Calculated properties

stannite Cu$_2$ZnSnSe$_4$, +2% biaxial strain in the (110) plane by DFT (r2SCAN) → cell volume per atom 23.7 Å^3/atom; vs experiment: unstrained Cu2ZnSnSe4 (I-42m): volume 22.93 Å³/atom (diffraction)
rhombohedral ordered Mg$_{0.4}$Zn$_{0.6}$S [R3m] by DFT (r2SCAN) → cell volume per atom 20.8 Å^3/atom
hexagonal Hf$_2$GeN [P6$_3$/mmc] by MS-PBEl → cell volume per atom 15.1 Å^3/atom
AlB3As2P2 [Fmm2] by DFT-PBEsol → cell volume per atom 14.6 Å^3/atom
orthorhombic RuGa$_2$ [Fddd] by DFT (LDA) → cell volume per atom 13.6 Å^3/atom
trigonal Ag$_3$O [P-31m] by CHGNet 0.3.0 (machine-learned potential) → cell volume per atom 15.9 Å^3/atom; vs experiment: volume 15.16 Å³/atom (diffraction)
orthorhombic ordered Zn$_{0.5}$Mg$_{0.5}$O [Pmmn] by DFT (r2SCAN) → cell volume per atom 9.5 Å^3/atom
tetragonal CaAuZn$_2$Sn [I4mm] by optB88-vdW → cell volume per atom 21.9 Å^3/atom
PtCs₂Cl₂Br₂ [Pmm2], -2% (001) biaxial strain by PET-OMAD-S (machine-learned potential) → cell volume per atom 37.1 Å^3/atom
orthorhombic Cs$_2$AuBr [Cmcm] by DFT-PBEsol → cell volume per atom 42.7 Å^3/atom
orthorhombic ordered In$_{0.25}$Al$_{0.5}$Ga$_{0.25}$P$_{0.75}$As$_{0.25}$ [Amm2] by DFT (r2SCAN) → cell volume per atom 22.3 Å^3/atom
Pb3CdTe4 [C2/m] by DFT (r2SCAN) → cell volume per atom 33.1 Å^3/atom